DFT results

Compound & Symmetry & Case & Functional & Remark & Result & measured \\
\hline
ε-HfH$_{2}$(100) surface & - & 8.7 Å film & r2SCAN & - & work function φ 3.13 eV & - \\
Ga$_{3}$AsP$_{2}$(100) surface & Cmc2$_{1}$ & 17.5 Å film & vdW-DF-cx & - & E$_{vac}$ − E$_{VBM}$ 5.00 eV & - \\
Sb$_{2}$Te$_{3}$ & - & two-dimensional structure & PBEsol+D3(BJ) & - & conduction band minimum below the vacuum level 4.11 eV & - \\
PtNiAl2 & I4/mmm & (100) surface, 4.1 Å film & r2SCAN & - & mean nearest-neighbour distance 2.483 Å; vertical distance between the film's topmost and bottommost nuclei 2.147 Å; minimum distance between any two atoms 2.436 Å & - \\
Ni & - & neutral N in an interstitial position, 27-atom cell & PBEsol & - & largest displacement of a host atom 0.075 Å & - \\
α-Bi$_{2}$Se$_{3}$ & - & two-dimensional structure, 1 layer & PBEsol+D3(BJ) & - & E$_{vac}$ − E$_{VBM}$ 5.92 eV & - \\
Na$_{2}$SeO$_{4}$ & Fddd & - & r2SCAN & - & length of lattice vector a 6.090 Å; b-axis lattice constant 10.09 Å; unit-cell parameter c 12.55 Å; volumetric mass density 3.256 g/cm^3; mean nearest-neighbour distance 1.841 Å; average distance between Se and its 4 nearest neighbours 1.648 Å & a = 6.099, b = 10.163, c = 12.59 Å (diffraction, on the paper's own axes), density 3.213 g/cm³ (orthorhombic) \\
NiSiAs & F-43m & Ga substituting for Si, 1 in 8 & LAK & - & DOS within ~0.4 eV of E$_{F}$ 0.482 states/eV per atom & - \\
trigonal LiNbO$_{3}$ & - & neutral H in an interstitial position, 40-atom cell, from the pure elements & LDA & doubtful: it includes the strain energy of another functional's geometry & ΔE$_{f}$ 0.41 eV & - \\
half-Heusler ZrCoBi & - & - & PBE & - & heat of formation -0.46 eV atom⁻¹ & - \\
Ti$_{2}$GeNi$_{3}$ & C2 & - & optB88-vdW & - & DOS within ~0.4 eV of E$_{F}$ 0.770 states/eV per atom & - \\
Bi$_{2}$Te$_{3}$ & R$\bar{3}$m & two-dimensional structure, 3 layers & rVV10 & - & conduction band minimum below the vacuum level 4.59 eV & Bi2Te3 (R-3m): electron affinity 5.2 eV \\
InGa$_{3}$Al$_{2}$N$_{6}$ & P3m1 & C on the N site (next to 1 Ga and 3 In), 16.7% C & HSEsol & - & theoretical gap between the highest occupied and lowest unoccupied levels 0.000 eV & - \\
Ba$_{2}$CaF$_{6}$ & P$\bar{3}$m1 & - & HSE06@PBE & - & theoretical smallest direct gap 8.747 eV & - \\
IrCoGeSi & P21 & (100) surface, 9.3 Å film & PBEsol & - & DOS within ~0.2 eV of E$_{F}$ 0.833 states/eV per atom & - \\
CdCl2-type CoCl$_{2}$ & - & two-dimensional structure, 3 layers & r2SCAN+rVV10 & - & E$_{vac}$ − E$_{VBM}$ 6.90 eV & - \\
wurtzite AlP & P63mc & (11-20) surface, 3.9 Å film & r2SCAN+D3(BJ) & doubtful: it includes the strain energy of another functional's geometry & specific surface energy 0.92 J/m² & - \\
4H-SnS2 & P63mc & sheet, 3 layers & RPBE+D3 & - & E$_{vac}$ − E$_{VBM}$ 6.61 eV & SnS2 (P-3m1): ionisation energy 6.44 eV (single crystal, 300 K, slight surface contamination, possible band bending, XPS) \\
AlSb(110) surface & - & 13.1 Å film & RPBE & - & E$_{vac}$ − E$_{VBM}$ 4.75 eV & ionisation energy 5.22 eV ((110) face) \\
Mo(001) surface & - & 6.3 Å film & PBE & - & DOS within ~0.2 eV of E$_{F}$ 1.302 states/eV per atom & - \\
NbSTe & R3m & sheet, 1 layer & PBE+D3(BJ) & - & heat of formation -0.65 eV atom⁻¹ & - \\
AuCu(11$\bar{2}$0) surface & P$\bar{6}$m2 & 8.6 Å film & PBEsol+D3(BJ) & - & DOS within ~0.2 eV of E$_{F}$ 0.339 states/eV per atom & - \\
GaBAl2N2P2 & Pm & - & PET-OMAD-S (machine-learned potential) & - & compression modulus 138 GPa & - \\
VSn$_{4}$S$_{10}$ & C2/m & two-dimensional structure, 2 layers & PET-OMat-S+D3(BJ) (machine-learned potential) & - & energy of cleavage 0.35 J/m² & - \\